compound  space group  case  theory  remark  result  experimental value
monoclinic Lu2ScZrP4  P2/m  -  DFT-PBEsol  -  volume 19.0 Å³/atom  -
tetragonal AuSn2In  I-4m2  -  optB88-vdW  -  volume 24.8 Å³/atom  -
trigonal Ti2ZrS5Se  P3m1  -  DFT-HSE06  -  theoretical band gap 0.33 eV  -
monoclinic InSbSeTe2  C2/m  -  HSE06+D3(BJ)  -  formation energy -0.33 eV/atom  -
triclinic BiSbNb2O8  P-1  -  r2SCAN+D3(BJ)-ATM  doubtful: it includes the strain energy of another functional's geometry  formation energy -2.30 eV/atom  -
hexagonal LaCu2Ga3  P6/mmm  -  MACE-MPA-0 (machine-learned potential)  -  shear modulus (Hill average) 43.83 GPa; Young's modulus (Hill average) 111.6 GPa; elastic constant C11 128.3 GPa; elastic constant C12 49.53 GPa; elastic constant C13 57.58 GPa; elastic constant C33 156.4 GPa  -
Na2MgTiTe4  P2/m  -  r2SCAN+SOC  -  volume 27.8 Å³/atom  -
monoclinic Lu2Sn2O7  C2/m  -  r2SCAN+D3(BJ)-ATM  -  volume 15.4 Å³/atom  -
cubic CoSc3N  Pm-3m  -  DFT-PBEsol  without LO-TO splitting  highest zone-center phonon frequency 495 cm-1  -
orthorhombic MoTi3N4  Pmmm  -  PBEsol+SOC  -  theoretical band gap 0.00 eV  -
orthorhombic InGaS3  Cmc2_1  +1.5% equibiaxial strain in (010), other strain components zero  r2SCAN+D3(BJ)  -  lowest optical phonon at the zone centre (negative if imaginary) 42.38 cm⁻¹  -
cubic CaAlF6  Fm-3m  +1.5% axial strain in the [111] direction  DFT-HSE06  -  lowest optical phonon at the zone centre (negative if imaginary) 50.73 cm⁻¹  -
Zr2Ta2CN  P2/m  -  DFT-HSE06  -  volume 14.9 Å³/atom  -
tetragonal ReNCl4  I4  pressure: 4 GPa  r2SCAN+rVV10  -  lattice constant a 7.732 Å; lattice constant c 3.925 Å; density 4.841 g/cm³; mean distance to the nearest neighbour 2.075 Å; shortest distance from Re to its first shell of neighbours 1.670 Å; longest distance from Re to its first shell of neighbours 1.670 Å  ReNCl4 (I4) at ambient pressure: a = 8.267, c = 4.051 Å (crystal structure determination)
tetragonal WPtCd  P4/nmm  (001)-plane biaxial strain: -3%  DFT-HSE06  -  lowest optical phonon at the zone centre (negative if imaginary) 33.86 cm⁻¹  -
LiCa2SbO  P4/mmm  -  DFT-HSE06  -  density 3.758 g/cm³; mean distance to the nearest neighbour 2.473 Å; lattice constant a 4.773 Å; lattice constant c 4.360 Å; mean distance from the Sb site to its 12 nearest neighbours 3.280 Å  -
tetragonal Sr2Cr2OTe2F2  I4/mmm  pressure: 12 GPa  PBEsol+SOC  -  net magnetic moment 0.80 μB/atom  -
rhombohedral Zn2ScIn3O8  R-3m  -  DFT-r2SCAN  -  lowest optical phonon at the zone centre (negative if imaginary) 78.66 cm⁻¹  -
orthorhombic Sr2Y3ScO8  Pmn2_1  -  DFT-HSE06  -  hole mass (harmonic mean over directions) 2.388 m_e; energy of mixing from SrY2O4 and SrSc2O4 in the Pnma structure 9.431 meV/atom  -
trigonal TaHfS3Se  P3m1  at the lattice parameters of VHfS3Se  r2SCAN+rVV10+SOC  -  density of states within about 0.2 eV of the Fermi level 0.394 states/eV per atom  -
monoclinic Sn3Si5GeC3  Cm  (001)-plane biaxial strain: -3%  DFT-HSE06  -  theoretical smallest direct gap 0.275 eV; energy relative to the unstrained cell 28.57 meV/atom; mean in-plane stress, positive in tension -8.739 GPa  -
cubic Mg6ZrO8  Fm-3m  -  PET-OMAD-S+D3(BJ) (machine-learned potential)  -  bulk modulus 136 GPa  -
Heusler GdCu2In  -  -  HSE12s  -  volume 18.9 Å³/atom  volume = 18.31 Å³/atom (diffraction)
monoclinic ordered Sr2Cd0.5Hg0.5As2  Cm  (001)-plane biaxial strain: +0.5%  PET-OMat-S (machine-learned potential)  without LO-TO splitting  highest zone-center phonon frequency 163 cm-1  -
LaGeTaO6  P-31c  -  MACE-MPA-0 (machine-learned potential)  -  lowest optical phonon at the zone centre (negative if imaginary) 71.34 cm⁻¹  -
orthorhombic BaSi2  -  -3% strain along the [010] axis, no transverse cell relaxation  DFT-r2SCAN  without LO-TO splitting  highest zone-center phonon frequency 512 cm-1  BaSi2 (orthorhombic, Pnma): highest zone-centre phonon = 486 cm⁻¹ (film, Raman microscopy)
tetragonal ordered AlP0.75As0.25  P-4m2  (001)-plane biaxial strain: +1%  DFT-HSE06  -  theoretical smallest direct gap 2.131 eV; energy relative to the unstrained cell 1.682 meV/atom; mean in-plane stress, positive in tension 1.305 GPa  -
tetragonal Au2CdI4  P-42m  -  DFT-r2SCAN  -  hole mass (harmonic mean over directions) 0.479 m_e  -
cubic V6AlZn  Pm-3  -  DFT-HSE06  doubtful: it includes the strain energy of another functional's geometry  formation energy -0.04 eV/atom  -
NaLi3B2F10  C2/m  -  r2SCAN+D3(BJ)  -  mean electron effective mass 0.68 m_e  -
BiSbS2O2  Cmcm  -  r2SCANh  -  theoretical band gap 0.79 eV  -
tetragonal YZr2Cu  P4mm  -  DFT-HSE06  -  volume 22.7 Å³/atom  -